DFT results

HfO2 (space group P4_2/nmc, #137), (100) in-plane biaxial strain of +1.2%
functional: revTPSS
cell volume per atom: 11.1 Å^3/atom
measured: unstrained HfO2 (P21/c): volume = 11.53 Å³/atom (diffraction)

Mg2PbSiPAs3 (space group P1, #1)
functional: HSE06
cell volume per atom: 25.5 Å^3/atom

CuAgSi2N2O2 (space group Pm, #6)
functional: HSE06
cell volume per atom: 13.1 Å^3/atom

BeZn2STe2 (space group P6_3mc, #186)
functional: LDA
cell volume per atom: 22.4 Å^3/atom

KSnBrI2 (space group P21/m)
functional: optB88-vdW
cell volume per atom: 37.8 Å^3/atom

LaMo2Si2C (space group P4/mmm), +2.4% uniaxial strain along [110]
functional: vdW-DF3-opt2
cell volume per atom: 16.4 Å^3/atom

VFeCoGa (space group F-43m, #216)
functional: PBEsol
cell volume per atom: 11.4 Å^3/atom

Ti4MoCo5 (space group P4/mmm, #123)
functional: SevenNet-0 (machine-learned potential)
cell volume per atom: 13.1 Å^3/atom

TiCuAl2 (space group P4mm, #99)
functional: r²SCAN
cell volume per atom: 14.7 Å^3/atom

Mg3Zn3S4Te2 (space group P3m1, #156)
functional: PBEsol
cell volume per atom: 23.8 Å^3/atom

TaNiAs (space group P6_3/mmc, #194)
functional: PBEsol
cell volume per atom: 14.2 Å^3/atom

In4GeO8 (space group C2/m, #12)
functional: PBEsol
cell volume per atom: 13.3 Å^3/atom